First-principles data

## AlB2-type TbB$_{2}$
PBE results
lattice parameter a: 3.303 Å
experiment: a = 3.29, c = 3.878 Å (AlB2 type)

## wurtzite BeO (P63mc)
HSEsol results
remark: of the electrons alone, at long wavelengths
optical refractive index: 1.72
Δn: 0.0159
experiment: refractive index = 1.73 (wurtzite, at 589 nm, 293 K), size of the birefringence = 0.015 (bromellite, at 589 nm)

## PbBiO2Cl (Cmcm)
LDA results
lattice parameter a: 5.548 Å
unit cell dimension b: 12.040 Å
length of lattice vector c: 5.508 Å
experiment: a = 5.627, b = 12.425, c = 5.575 Å (diffraction, on the paper's own axes)

## dwornikite (NiSO$_{4}$·H$_{2}$O)
RPBE results
K$_{0}$: 51 GPa
experiment: bulk modulus = 60 GPa (monoclinic kieserite type (alpha), high-pressure crystallography)